Calculated properties

Al8P5As3 [Amm2]; mBJ; calculated bandgap energy: 2.16 eV
lutetium tin lead oxide (Lu₄Sn₃PbO₁₄) [R-3m]; TM; calculated smallest valence-to-conduction band gap at the same k-point: 2.233 eV
gallium vanadium oxide (GaVO₄) [Cmcm], +1.5% [100] uniaxial strain, lateral dimensions fixed; DD-RSH-CAM; calculated bandgap energy: 6.26 eV
zinc telluride (ZnTe) [P-3m1]; TASK; CBM effective mass: 0.20 m_0; vs experiment: ZnTe (F-43m): electron mass = 0.13 m_e
Cr-Fe-Ni compound CrFe₂Ni₉ [P4/mmm]; MGGAC; near-Fermi-level density of states (DOS, window half-width ≈ 0.4 eV): 0.703 states/eV per atom; spin polarization ratio near the Fermi energy: -9.08 %; maximum site-projected spin moment: 3.219 μ_B
Sr2AuO2I [R-3m]; vdW-DF (remark: doubtful); hole conductivity effective mass (directional harmonic mean): 6.707 m_0
Al₃BN₂Sb₂ [Pm]; r2SCAN+D3(BJ); volume: 16.5 Å³/atom
CCl₂F₃I [Cmce], -2.4% uniaxial strain parallel to [001]; rVV10; CBM effective mass: 1.17 m_0
molybdenum nitride (Mo₂N) [I4₁/amd]; r2SCAN; a: 4.257 angstrom; unit-cell parameter c: 7.916 angstrom; ρ_calc: 9.534 g cm⁻³; mean nearest-neighbour distance: 2.089 angstrom; vs experiment: a = 4.2, c = 8 Å (diffraction), density = 9.3 g/cm³ (β, tetragonal)
Fe-Co-Ag compound FeCo₃Ag [Cmcm]; PBEsol (remark: without LO-TO splitting); top zone-centre optical mode: 278 cm-1
Cd5S2Se2Te [P1], Cm order with 58% unlike pairs; PBEsol; near-Fermi-level density of states (DOS, window half-width ≈ 0.4 eV): 0.175 states/eV per atom; relative energy vs. C2/m ordering: -0.293 meV/atom
Cd₃Hg₂Se₄Te [Imm2]; SevenNet-l3i5+D3(BJ) (machine-learned potential); formation energy: -0.36 eV per atom
magnesium cadmium zinc sulfide (MgCd₂Zn₃S₆) [P3m1], ε_biax = -1% in the (11-20) plane; HSE06; CBM effective mass: 0.20 m_0
lanthanum yttrium oxide (LaYO₃) [R-3], under 6 GPa; WC; calculated bandgap energy: 3.94 eV
Fe-Pt-Pd compound Fe₅Pt₄Pd [Pmmm]; PBEsol; formation energy: -0.19 eV per atom
Pb₇S₅Se₂ [C2/m]; r2SCAN; volume: 27.4 Å³/atom